First-principles data

At the DFT-r2SCAN level, La$_{16}$FePd$_{31}$B$_{32}$C$_{16}$ [#121] (remark: the magnetic order is undecided) shows a largest atom-resolved magnetic moment of 1.97 μ_B, a volume magnetization μ$_{0M}$ of 0.02 T and an unsigned degree of spin polarisation at E$_F$ of 2 %.
According to DFT-HSE06, CdAl$_2$Se$_4$ [#227] has a calculated min. direct gap of 2.44 eV and a calculated energy gap including spin-orbit interaction of 2.30 eV. Experimentally, CdAl2Se4 (I-4) has a band gap of 3.07 eV (single crystal, 85 K, transmittance and reflectance) and an optical gap of 2.95 eV (assuming a direct transition, at room temperature, by optical transmittance and reflectance, on a single crystal).
At the DD-RSH-CAM with spin-orbit coupling level, Cs$_2$TiW$_3$O$_{12}$ [#166] shows a calculated E$_g$^dir − E$_g$ (DD-RSH-CAM) of 0.08 eV.
At the DFT-r2SCAN level, CaSn(BO$_3$)$_2$ [#148] shows a bulk modulus K of 124 GPa.
According to RPA, on RPBE's structures, DyAuGe(0001) surface [#186] has a RPA adsorption energy of CO of -2.58 eV.
At the DFT-HSE06 level, ordered MgGe$_{0.5}$Si$_{0.5}$P$_2$ [#82] shows a calculated min. direct gap of 2.10 eV and a calculated energy gap including spin-orbit interaction of 2.10 eV.
At the DFT-r2SCAN level, perovskite-type ScRh$_3$B(111) surface shows a surface formation energy of 2.30 J/m2.
According to DFT-HSE06, RbNdO2 [R-3m] (remark: 4f levels left out) has a calculated min. direct gap of 4.90 eV.
At the DFT-HSE06 level, HgGa$_4$Sb$_4$Te [#160] shows a calculated min. direct gap of 0.45 eV, a calculated energy gap including spin-orbit interaction of 0.18 eV, a ρ$_{calc}$ of 6.04 g/cm³ and a ΔE vs. competing phases of 7 meV/atom.
According to DFT-r2SCAN, Cu$_8$Ge [#139] has a shear modulus μ of 47 GPa and a Young's modulus of 129 GPa.
According to r2SCAN+U ΔSCF, scaled to measurement, SrMg$_2$Ga$_2$N$_4$ [#8] has an estimated lowest 4f→5d absorption energy of Ce³⁺ of 2.43 eV.
According to DFT-r2SCAN, IrAl$_5$ [#140] has a formation energy of -0.49 eV atom⁻¹.
At the DFT-HSE06 level, BiCd2AlO6 [P21/c] shows a calculated electronic band gap of 2.00 eV.
At the DFT-r2SCAN level, the (321) surface of W3Re [Pm-3n] shows a work function Φ of 4.45 eV.
At the DFT-r2SCAN level, CuCd$_2$AlS$_4$(001) surface [#8] shows a surface formation energy of 0.39 J/m2.
At the RPBE level, the (001) surface of LiMn2N3 [Cmc21] shows a RPBE adsorption energy of H of -0.40 eV, a RPBE E$_{ad}$(OH) of -0.04 eV and an E$_{ads}$(H) − E$_{ads}$(OH) (RPBE) of -0.36 eV.
According to DFT-r2SCAN, Sc6Ni16Ge7 [Fm-3m] has a ρ$_{calc}$ of 7.40 g/cm³, a ΔE vs. competing phases of -24 meV/atom, a cohesive energy per atom of 4.94 eV atom⁻¹ and a N(E$_F$) of 0.66 per eV per atom.
According to DFT-r2SCAN, AgAsTeO6 [P312] has a formation energy of -0.99 eV atom⁻¹.
According to DFT-r2SCAN, CuBeGaSe$_3$ [#8] has a bulk modulus K of 72 GPa.
According to DFT-r2SCAN, the N interstitial (N$_{i}$) in SrCu$_2$Ga$_3$ [#63] has a binding energy (BE) of one additional N atom of 0.71 eV, an effective volume of one added nitrogen atom of 3.3 Å³ and a M$_{tot}$(host cell + one N atom) − M$_{tot}$(host cell) of 0.00 μ_B.
At the the study of adsorption in HSE06 (starting from r2SCAN's structures) level, Mg$_4$NiPb(011) surface [#71] shows an energy of adsorption of OH from the Heyd–Scuseria–Ernzerhof (HSE06) functional of -1.50 eV, a HSE06 adsorption energy of Cl of -2.10 eV and an atomic chlorine adsorption energy minus OH adsorption energy with the HSE06 hybrid functional of -0.596 eV.
At the DFT-r2SCAN level, Sc3CoRu2 [Cmmm] shows a ρ$_{calc}$ of 6.81 g/cm³, a ΔE vs. competing phases of 10 meV/atom, a cohesive energy per atom of 5.38 eV atom⁻¹ and a N(E$_F$) of 0.49 per eV per atom.
According to DFT-r2SCAN, CuAuSn [#216] has a ρ$_{calc}$ of 11.07 g/cm³, a ΔE vs. competing phases of 63 meV/atom, a cohesive energy per atom of 3.55 eV atom⁻¹ and a N(E$_F$) of 0.33 per eV per atom.
According to HSE06+D3, La$_3$Al$_5$O$_{12}$ [#230] has a volume of 11.6 Å^3/atom.